Computed values

revTPSS predicts that Ni2PtCoSi4 in P21/m, #11 (remark: doubtful: it includes the strain energy of another functional's geometry) has an enthalpy of formation of -0.6 eV atom⁻¹. When GeO2 (quartz type, P3121) is measured, the formation enthalpy is -131.7 kcal/mol. DFT-PBEsol predicts that β-quartz GeO2 in P6222 has an enthalpy of formation of -1.5 eV atom⁻¹. PET-MAD-S 1.6 (machine-learned potential) gives TaWN2 in Pmm2 an enthalpy of formation of -0.8 eV atom⁻¹. DFT-PBEsol predicts that TiHfSe4 in Imma has an enthalpy of formation of -1.2 eV atom⁻¹. DFT-PBEsol predicts that Hf4ZnCdO10 in Amm2, #38 has an enthalpy of formation of -3.0 eV atom⁻¹. DFT-PBEsol gives AlIn2N2Sb in P3m1, #156 an enthalpy of formation of -0.2 eV atom⁻¹. DFT-PBEsol gives VOTe in Cmmm, #65 an enthalpy of formation of -1.2 eV atom⁻¹. SevenNet-0 (machine-learned potential) gives Ta2ZrHfO8 in Pm, #6 an enthalpy of formation of -2.9 eV atom⁻¹. DFT-PBEsol gives InAuSe2 in P-4m2, #115 an enthalpy of formation of -0.3 eV atom⁻¹. DFT-PBE predicts that NiCo3Si8 in Cmmm has an enthalpy of formation of -0.4 eV atom⁻¹. DFT (r2SCAN) gives Ga2Zn2CdO6 in R3m, #160 (remark: doubtful: it includes the strain energy of another functional's geometry) an enthalpy of formation of -1.7 eV atom⁻¹. DFT-PBEsol gives MgGeFe4O8 in F-43m, #216 (spins ferromagnetic) an enthalpy of formation of -1.4 eV atom⁻¹. MACE-MPA-0 (machine-learned potential) gives HgCd3STe3 in Imm2, #44 an enthalpy of formation of -0.4 eV atom⁻¹. DFT-PBE gives MoNb in P2/m, #10 an enthalpy of formation of -0.1 eV atom⁻¹. SevenNet-l3i5+D3(BJ) (machine-learned potential) gives TaK3O8 in I-42m, #121 an enthalpy of formation of -1.5 eV atom⁻¹. MACE-MPA-0 (machine-learned potential) predicts that FeCdTe2 in P-4m2, #115 has an enthalpy of formation of -0.1 eV atom⁻¹. When GeSe (Pnma) is measured, the formation enthalpy is -50.3 kJ/mol (298.15 K, fluorine combustion calorimetry). DFT-PBEsol gives cubic GeSe an enthalpy of formation of -0.3 eV atom⁻¹. DFT (r2SCAN) predicts that Sb3Ga3N4As2 in P3m1, #156 (remark: doubtful: it includes the strain energy of another functional's geometry) has an enthalpy of formation of 0.3 eV atom⁻¹. DFT (r2SCAN) gives Ni3Fe3C2 in C2, #5 (remark: doubtful: it includes the strain energy of another functional's geometry) an enthalpy of formation of 0.1 eV atom⁻¹. Measurements on PbSrO3 (Pnma) find a formation enthalpy of -949.4 kJ/mol (powder, 298.15 K, isoperibol solution calorimetry in 6M HCl). SevenNet-0 (machine-learned potential) predicts that PbSrO3 in Imma, #74 has an enthalpy of formation of -1.8 eV atom⁻¹. DFT-PBE gives NbZr2GeO8 in Pmm2 (remark: doubtful: it includes the strain energy of another functional's geometry) an enthalpy of formation of -2.6 eV atom⁻¹. DFT-PBEsol predicts that GaSc4N5 in R-3m has an enthalpy of formation of -1.7 eV atom⁻¹. SCAN predicts that HfSi2 in P6/mmm, #191 (remark: doubtful: it includes the strain energy of another functional's geometry) has an enthalpy of formation of -0.1 eV atom⁻¹. MACE-MPA-0 (machine-learned potential) predicts that NbTaAg2S6 in Pmc21, #26 has an enthalpy of formation of -0.6 eV atom⁻¹. WC gives CuAuBr2 in P3m1, #156 an enthalpy of formation of 0.0 eV atom⁻¹. MS2 predicts that InSc2Y2N5 in P1, #1 (P1 order with 63% unlike pairs) (remark: doubtful: it includes the strain energy of another functional's geometry) has an enthalpy of formation of -1.5 eV atom⁻¹. DFT-PBEsol gives a sheet of NbSe2 an enthalpy of formation of -0.9 eV atom⁻¹. DFT-PBEsol gives Sc2ZrNbAg4 in Pmm2 an enthalpy of formation of 0.0 eV atom⁻¹. DFT-PBEsol predicts that Mo2NbTa in Pmmm, #47 has an enthalpy of formation of -0.1 eV atom⁻¹. DFT-PBEsol gives TiMoNi3Al3 in R3m an enthalpy of formation of -0.4 eV atom⁻¹. DFT-PBEsol gives Zn2Mg3O5 in R-3m, #166 an enthalpy of formation of -2.2 eV atom⁻¹. DFT (LDA) predicts that SbVSe4 in P-6m2, #187 (remark: doubtful: it includes the strain energy of another functional's geometry) has an enthalpy of formation of -0.2 eV atom⁻¹.